DFT results

Within LDA, the (010) surface of orthorhombic titanium oxide (TiO$_{2}$) (Pnma, No. 62) (5.7 Å thick) is found to have an electron affinity (EA) of 4.8 eV. As measured, TiO2 (phase not stated) has an electron affinity of 3.9 eV.

Within PBEsol, the (010) surface of orthorhombic zirconium titanium niobium nitride (ZrTiNbN$_{3}$) (Imm2, No. 44) (6.6 Å thick) is found to have a DOS within ~0.2 eV of E$_{F}$ of 0.389 states/eV per atom.

Within HSE06, rhombohedral ScGaBiAlO$_{6}$ (R3, No. 146) is found to have a calculated band gap E$_{g}$ of 4.2 eV.

trigonal ZrSSe (P3m1, No. 156) was studied in rev-vdW-DF2, where its lattice parameter along the a axis equals 3.715 Å, its cell length c equals 6.008 Å, its volumetric mass density equals 4.677 g/cc, its avg. NN distance r$_{NN}$ equals 2.609 Å and its mean layer spacing equals 6.008 Å.

Within PBEsol, monoclinic Zn$_{3}$SeTe$_{2}$ (Cm, No. 8) is found to have a calculated maximum bandgap in the neighbourhood of the Fermi energy of 0.704 eV and a calculated electronic gap between occupied and empty levels of 0.704 eV.

Within PBEsol, tetragonal barium strontium titanium oxide (BaSrTi$_{2}$O$_{6}$) (I4mm, No. 107) is found to have a mean clamped-ion dielectric constant of 6.252 and an isotropically averaged refractive index n(λ → ∞) of 2.500. In the lab, Ba0.5Sr0.5TiO3 (alloy, Pm-3m) shows an electronic permittivity of 5.48 (298 K, square of refractive index, film deposited at 50% OMR, refractive index squared) and a refractive index of 2.45 (film, at 470 nm, 298 K).

Within r2SCAN+rVV10, a neutral Fe vacancy in tetragonal FeTe (32-atom host supercell) is found to have a DOS within ~0.4 eV of E$_{F}$ of 0.539 states/eV per atom, a degree of spin polarisation around E$_{F}$ of 4.75 % and a largest local spin magnetic moment μ$_{spin}$ of 2.856 Bohr magnetons.

HfFe6Ge6 (P6/mmm) was studied in PBEsol (remark: not the ground state), where its lattice parameter along the a axis equals 4.952 Å, its cell length c equals 7.924 Å, its volumetric mass density equals 9.368 g/cc, its avg. NN distance r$_{NN}$ equals 2.471 Å and its shortest nearest-neighbor distance equals 2.435 Å. In experiments on it, a = 5.045, c = 8.032 Å (X-ray diffraction).

A neutral Tl vacancy in Tl2As2SnS6 (P-3) (33-atom cell) was studied in PBE, where its net spin magnetic moment per cell equals 0.998 Bohr magnetons and its largest local spin magnetic moment μ$_{spin}$ equals 0.053 Bohr magnetons.

Within PBE, ZnPb (P4/mmm) (remark: doubtful: the k-mesh, or the interpolation on it, may be too coarse) is found to have a mean atomic volume of 24 Å^3/atom.

Within revTPSS, an isolated sheet of orthorhombic ordered SnS$_{1.5}$Se$_{0.5}$ (Pmc2$_{1}$, No. 26) (1L) is found to have a calculated band gap E$_{g}$ of 1.2 eV.

Within PBEsol, the (110) surface of cubic TiCo intermetallic (Pm-3m, No. 221) (8.3 Å thick) (remark: doubtful) is found to have a magnetic moment of 0.0 Bohr magnetons per atom.

a (100)-oriented monoclinic Cu$_{2}$NI surface (C2, No. 5) (4.7 Å thick) was studied in PET-OMat-S (machine-learned potential), where its surface formation energy equals 0.3 J/m².

Within revPBE, the (10-10) surface of trigonal tantalum titanium carbide (Ta$_{2}$TiC$_{3}$) (P-3m1, No. 164) (10.9 Å thick) (remark: doubtful: it includes the strain energy of another functional's geometry) is found to have a surface formation energy of 3.7 J/m².

triclinic Cs$_{4}$NaLi$_{3}$Si$_{2}$O$_{8}$ (P1, No. 1) was studied in PBE, where its Na–neighbour distance averaged over the 4 closest atoms equals 2.263 Å.

Sb2SSeTe (R3m) was studied in LDA, where its calculated band gap E$_{g}$ equals 0.3 eV.

vacancy-ordered double perovskite Cs$_{2}$SnI$_{6}$ was studied in r²SCAN, where its lattice parameter along the a axis equals 11.84 Å, its volumetric mass density equals 4.590 g/cc, its avg. NN distance r$_{NN}$ equals 3.174 Å and its shortest nearest-neighbor distance equals 2.884 Å. In experiments on it, a = 11.642 Å (cubic K2PtCl6 type, 300 K, powder XRD).

The (001) surface of tetragonal sodium iridium oxide (Na$_{4}$IrO$_{4}$) (I4/m, No. 87) (7.1 Å thick) was studied in PBE (remark: doubtful), where its magnetic moment equals 0.3 Bohr magnetons per atom.

Ca2Sc2CP2 (P-6m2) was studied in WC, where its DOS within ~0.4 eV of E$_{F}$ equals 0.236 states/eV per atom.

A sheet of Ga2TeSe (under +0.5% of biaxial strain in its plane) was studied in PBEsol (remark: doubtful), where its electron affinity (EA) equals 4.5 eV.

A neutral H interstitial in rhombohedral yttrium aluminum oxide (YAl$_{3}$O$_{6}$) (R3, No. 146) (vs. pure elements, 40 atoms/cell) was studied in PBE (remark: doubtful: it includes the strain energy of another functional's geometry), where its ΔE$_{f}$ equals 3.7 eV.

rhombohedral GaAl$_{4}$P$_{4}$As (R3m, No. 160) was studied in r²SCAN, where its mean atomic volume equals 21 Å^3/atom.

Within PBE, the (10-10) surface of trigonal Pd$_{5}$Ni intermetallic (P-3m1, No. 164) (9.6 Å thick) is found to have a magnetic moment of 0.4 Bohr magnetons per atom.

Within HSE06@PBE, a (11-20)-oriented rhombohedral ordered Ge$_{0.75}$Si$_{0.25}$ surface (R3m, No. 160) (8.0 Å layer with hydrogen surface passivation) is found to have a calculated direct gap E$_{g}$,dir of 1.789 eV.

Within PBEsol, orthorhombic HfZr$_{2}$Ni$_{3}$Al$_{3}$ intermetallic (Amm2, No. 38) is found to have an E$_{form}$ of -0.7 eV atom⁻¹.

Within PBE+D3(BJ), rhombohedral MoAsBr (R3m, No. 160) is found to have a calculated direct gap E$_{g}$,dir of 0.788 eV.

trigonal lanthanum neodymium oxide (LaNdO$_{3}$) (P3m1, No. 156) was studied in rSCAN, where its magnetic moment equals 0.6 Bohr magnetons per atom.

Within PET-OMAD-S (machine-learned potential), a (0001)-oriented rhombohedral Sb surface (18.4 Å thick) is found to have a surface formation energy of 0.3 J/m².

The (101) surface of tetragonal MnFe intermetallic (P4/mmm, No. 123) (11.9 Å thick) was studied in LDA (remark: doubtful: it includes the strain energy of another functional's geometry), where its surface formation energy equals 3.1 J/m².

The (100) surface of orthorhombic vanadium niobium oxide (VNbO$_{4}$) (Imm2, No. 44) (8.0 Å thick) was studied in r2SCAN+rVV10, where its electron affinity (EA) equals 4.5 eV.

Within PET-OMat-S (machine-learned potential), tetragonal niobium arsenide (NbAs) (I4$_{1}$md, No. 109) is found to have a mean atomic volume of 18 Å^3/atom. Experiment gives it a volume of 17.39 Å³/atom (diffraction).

CsInTe3 (P21/c) was studied in PBEsol, where its mean atomic volume equals 40 Å^3/atom.